At the optB86b-vdW level, a freestanding sheet of NbOS (two layers, parallel, O over a hollow) (remark: doubtful) shows a work function Φ of 6.1 eV.
According to PET-MAD-S 1.6 (machine-learned potential), trigonal Ta2SnPbS4 (No. 164) (1 + 1 superlattice) has a volume of 22 Å³/atom.
At the SevenNet-0+D3(BJ) (machine-learned potential) level, CaMgCd2Cl8 (P21/m) (2 + 2 superlattice) shows a polycrystalline shear modulus in the Voigt-Reuss-Hill approximation of 10.23 GPa and an isotropic Young's modulus in the Voigt–Reuss–Hill (VRH) scheme of 26.27 GPa.
According to DFT-PBE, monoclinic ordered ZrGe0.5Si0.5O4 (No. 6) has an average electron effective mass of 0.50 m_e.
At the MACE-MPA-0 (machine-learned potential) level, hexagonal ordered Ta0.5Nb0.5C (No. 187) shows a volume of 12 Å³/atom.
According to r2SCAN+D3(BJ), a freestanding sheet of Ti2Te2P (two layers, turned 180°, Te over P) has an a-axis length of 3.621 Å, a mean NN distance of 2.592 Å, a thickness excluding van der Waals radii of 15.95 Å and an interlayer separation d (center to center) of 9.665 Å.
At the PET-OMat-S (machine-learned potential) level, tetragonal ordered Cd0.5Zn0.5Te (No. 122) shows a ΔHf of -0.5 eV/atom.
At the PBEsol+D3(BJ)+SOC level, a freestanding sheet of CuI (cuprous iodide) (two layers, turned 180°, I over I) shows an ionization potential of 4.4 eV.
At the DFT-PBE level, a freestanding sheet of GeSb2Te4 (GST-124) (two layers, turned 180°, Te over Sb) (remark: doubtful) shows an E_vac − E_CBM of 3.9 eV.
According to DFT (LDA), monoclinic Pb3CdTe4 (No. 12) has a ΔHf of -0.3 eV/atom.
At the DFT-PBE level, monoclinic NiPdGeSi (No. 6) (1 + 1 superlattice) shows a volume of 14 Å³/atom.
At the DFT-PBE level, orthorhombic CrNiAs (No. 25) shows a mean density of states in a window of roughly ±0.4 eV centred on EF of 0.880 states/eV per atom, a spin polarisation near the Fermi level of 5.15 % and a largest local magnetic moment (spin contribution) of 2.373 Bohr magnetons. When CrNiAs (P-62m) is measured, the ordered moment is 1.25 μB (powder, for Cr, neutron diffraction).
According to DFT-PBEsol, chalcopyrite AGS has an a-axis length of 5.667 Å, a crystallographic density Dx of 4.727 g/cm3, a mean NN distance of 2.356 Å and an average distance between S and its 4 nearest neighbours of 2.404 Å. When AgGaS2 (I-42d) is measured, a = 5.754, c = 10.3 Å (chalcopyrite) and the density is 4.72 g/cm³ (chalcopyrite, X-ray).
At the HSE03 level, a freestanding sheet of SnSSe (two layers, parallel, S over Se) (remark: doubtful) shows an ionization potential of 6.1 eV.
At the DFT-HSE06 level, a freestanding sheet of InSe (indium(II) selenide) (two layers, parallel, Se over a hollow) shows a calculated smallest direct gap of 1.843 eV.
At the MACE-MPA-0 (machine-learned potential) level, orthorhombic ordered PtGe0.5Si0.5 (No. 31) shows a polycrystalline shear modulus in the Voigt-Reuss-Hill approximation of 53.76 GPa, an isotropic Young's modulus in the Voigt–Reuss–Hill (VRH) scheme of 145.9 GPa and a maximum zone-centre vibrational frequency of the computational cell of 355.0 1/cm.
At the DFT-r2SCAN level, tetragonal rutile vanadium(IV) oxide shows a ΔHf of -2.7 eV/atom. Experimentally, it has a formation enthalpy of -713 kJ/mol (tetragonal).
According to PET-OMAD-S (machine-learned potential), monoclinic ZrSnS3Te (No. 3) (2 + 2 superlattice) has a bulk elastic modulus of 10 GPa.
According to PBE+rVV10L, hexagonal Ba2Ag2BiAs (No. 187) (1 + 1 superlattice) has a ΔHf of -0.7 eV/atom.
At the DFT-PBE level, orthorhombic ordered Ta0.25Nb0.75C (No. 25) shows a calculated bandgap of 0.0 eV.
According to PET-MAD-S 1.6+D3(BJ) (machine-learned potential), a freestanding sheet of ordered In0.5Ga0.5Te (two layers, parallel, Te over Ga) has a bilayer binding energy of 0.266 J/m2.
According to WC, trigonal CoPdNi (No. 156) has a total magnetic moment per atom of 0.9 Bohr magnetons per atom.
At the rSCAN level, Rh (metallic rhodium) shows a mean density of states in a window of roughly ±0.4 eV centred on EF of 1.293 states/eV per atom.
According to PET-OMat-S (machine-learned potential), hexagonal V3Mn3Pb2 (No. 187) has a bulk elastic modulus of 94 GPa.